First-principles data

HSE06 hybrid DFT gives monoclinic intermetallic HfTi5Mo2Ga4 in C2/m ((001) biaxial strain, ε = +1.6%) a V/N of 16.4 Å³ per atom.

PET-OMat-S (machine-learned potential) gives tetragonal intermetallic Hf2ZrRh in P4/mmm a V/N of 19.9 Å³ per atom.

r2SCAN meta-GGA predicts that hexagonal intermetallic NiCu5 in P-6m2 has a V/N of 11.2 Å³ per atom.

GFN1-xTB (tight binding) gives rhombohedral boron nitride (at 4 GPa) a V/N of 8.0 Å³ per atom. Experimentally, BN (F-43m) at ambient pressure has a volume of 5.91 Å³/atom (diffraction).

HSE06 hybrid DFT gives Al3Rh3NiPd2Zn3 in Imm2 a V/N of 13.3 Å³ per atom.

PET-MAD-S 1.6+D3(BJ) (machine-learned potential) predicts that orthorhombic barium calcium telluride (Ba3CaTe4) in Cmmm ((001) biaxial strain, ε = -1%) has a V/N of 39.6 Å³ per atom.

PBEsol+D3(BJ) gives monoclinic potassium lithium fluoride (KLiF2) in C2/m a V/N of 13.6 Å³ per atom.

PET-OMAD-S (machine-learned potential) gives monoclinic Sc2CuAgSn2S6 in Cm (uniaxially strained by +1% along [100]) a V/N of 20.4 Å³ per atom.

MACE-MPA-0+D3(BJ) (machine-learned potential) gives trigonal Li2H6PtO6 in P-3 a V/N of 7.4 Å³ per atom.

DFT-LDA gives monoclinic Na2ScSbTe4 in P2/m a V/N of 28.3 Å³ per atom.

r2SCAN meta-GGA gives tetragonal strontium ruthenium zinc oxide (Sr2RuZnO6) in I4/m a V/N of 12.2 Å³ per atom.

HSE06 hybrid DFT gives monoclinic chromium tantalum carbide (Cr2Ta2C3) in C2/m a V/N of 10.7 Å³ per atom.

GGA-PBEsol predicts that rhombohedral strontium calcium fluoride (SrCaF4) in R-3m has a V/N of 14.6 Å³ per atom.

r2SCAN meta-GGA predicts that tetragonal intermetallic NbMoIr2Al4 in P-4m2 has a V/N of 15.2 Å³ per atom.

DFT-LDA gives rhombohedral barium calcium germanide (BaCa3Ge8) in R32 (uniaxially strained by -1.5% along [0001]) a V/N of 23.4 Å³ per atom.

MACE-MPA-0 (machine-learned potential) gives Rb2Pb2STe2 in C2/m a V/N of 43.4 Å³ per atom.